Ag₃SF in P1 | r2SCAN+rVV10 | V/N 16.3 Å³ per atom
K₂SnCl₄·H₂O in Pnma | HSE06 | calculated Eg^dir 4.57 eV | calculated band gap with SOC 4.51 eV
CsTh2As3 in P-3m1 | DD-RSH-CAM with spin-orbit coupling | calculated bandgap energy 0.99 eV
AgW4N6 in Pmm2 | r2SCAN | incompressibility 197 GPa
AlNbO₃(101̄2) in P6̄2m | r2SCAN | specific surface energy 2.11 J/m^2
WPt₃ in C2/m | r2SCAN | incompressibility 303 GPa
Zr5Sn3N in P63/mcm | r2SCAN | V/N 19.9 Å³ per atom
VW in Cmmm, (011) surface | r2SCAN | specific surface energy 3.39 J/m^2
InHf₂ZrS₆ in R3̄ | r2SCAN+rVV10 | magnetic moment per atom 0.00 μ_B/atom
V₄Mn₅Co in P2/m | r2SCAN | magnetic moment per atom 0.00 μ_B/atom
FePt in I4₁/amd | r2SCAN | magnetic moment per atom 1.81 μ_B/atom [experiment: FePt (P4/mmm): saturation moment per atom 1.7 μB (magnetization)]
Cs₂PtTe₂S in P1̄ | r2SCAN | formation enthalpy -0.93 eV/atom
CrB-type HfAl | r2SCAN | V/N 18.7 Å³ per atom
GdLu₃O₆(110) in Ia3̄ | r2SCAN | specific surface energy 1.41 J/m^2
Rb6OCl4 in R-3c | r2SCAN | calculated bandgap energy 2.15 eV
LiCaLaWO6 in P21, (001) surface | r2SCAN | ionization energy 5.40 eV
NaAlSnP₂ in R3m | r2SCAN+rVV10 | V/N 23.4 Å³ per atom
TiNiCu in I4mm | derived from r2SCAN, and from the RPA on the lowest face (on RPBE's orbitals, with r2SCAN's relaxation) | shear modulus times atomic spacing, normalized by the random-phase approximation (RPA) surface energy 7.2
Zn₃CoSe₄ in I4̄2m | HSE06 | calculated Eg^dir 2.79 eV | calculated band gap with SOC 2.71 eV
Y₆Zr₃N₈F₂ in R3̄m, compare: mixture | BEEF-vdW | energy of formation ΔEf at the BEEF-vdW level -2.013 eV/atom | formation energy uncertainty from the BEEF-vdW ensemble 0.243 eV/atom | ensemble error estimate for the energy with respect to the mixture of competing phases 9 meV atom⁻¹ | fraction of the ensemble in which it is lower in energy than the mixture of competing phases 1 %
KBF₄ in P2₁3 | r2SCAN | formation enthalpy -3.23 eV/atom [experiment: KBF4 (Pnma): formation enthalpy -1887 kJ/mol (single crystal, 298 K, reaction calorimetry)]
KSiH₃S in C2/m | HSE06 | magnetic moment per atom 0.00 μ_B/atom
Cd16PdTe16 in I-43m | HSE06 | calculated bandgap energy 1.19 eV
Li₂Mg₅N₄ in I4̄2m | the study of doping limits (r2SCAN, against HSE06's band edges) | VBM-referenced Fermi energy at the hole-doping limit 2.04 eV | n-type doping limit (E_CBM − EF) 0.87 eV | min(n-type doping limit below CBM, p-type doping limit above VBM) 0.87 eV